How well do first-principles methods describe C6H9ClN2O2 (C2/c)?

Volume: calculated: r2SCAN+rVV10 8.79 Å³/atom | experiment: 9.23 Å³/atom (220 K, diffraction)